Experiment gives bulk Sb2Se3 (orthorhombic, Pnma) a smallest direct gap of 1.17 eV (298 K).
Q: What does HSE06@PBE give for a two-dimensional structure of Sb<sub>2</sub>Se<sub>3</sub> (antimony selenide) [Pnma] (2-layer)?
A: The computed direct gap E<sub>g</sub>,dir is 1.328 eV.

Task: estimate the PBE0@PBE result for GaAlAs<sub>2</sub> [Pmc2<sub>1</sub>].
Answer: computed direct gap E<sub>g</sub>,dir 2.413 eV

Q: What does HSE give for KCdCl3 [Pnma]?
A: The computed direct gap E<sub>g</sub>,dir is 5.105 eV.

In the lab, bulk CsI (Pm-3m) shows a band gap of 6.1 eV (300 K, Tl-activated scintillator).
Q: What does SCAN give for the (110) surface plane of CsI (cesium iodide) [Fm-3m] (13.5 Å thick film)?
A: The computed direct gap E<sub>g</sub>,dir is 4.104 eV.

In the lab, bulk GaAs (zincblende, F-43m) shows a band gap of 1.42 eV (300 K, spectroscopic ellipsometry).
Q: What does GLLB-SC give for the (10-10) surface of wurtzite GaAs [P63mc] (6.9 Å film)?
A: The computed direct gap E<sub>g</sub>,dir is 1.893 eV.

When LiCl (Fm-3m) is measured, the band gap is 9.4 eV.
Q: What does HSE give for B1 lithium chloride?
A: The computed direct gap E<sub>g</sub>,dir is 7.639 eV.

Q: What does GLLB-SC give for a two-dimensional structure of 1T-hafnium disulfide (5-layer)?
A: The computed direct gap E<sub>g</sub>,dir is 2.865 eV.

Task: estimate the HSE06@PBE result for HfSn<sub>3</sub>S<sub>4</sub>Se<sub>4</sub> [Pm].
Answer: computed direct gap E<sub>g</sub>,dir 1.464 eV